DFT results

When C$_{6}$Cl$_{6}$ (space group P2$_{1}$/c) is calculated with HSE06+D3(BJ) (remark: doubtful: it includes the strain energy of another functional's geometry), the formation energy from the elements is -0.11 eV per atom. Measurements on it find a formation enthalpy of -127.6 kJ/mol (298 K, quoted from CRC Handbook).

We ran rVV10 on VSn$_{2}$S$_{4}$Se$_{2}$ (space group Cm) (opposite spins on successive (010) layers) and found that its magnetic moment is 0.00 Bohr magnetons per atom.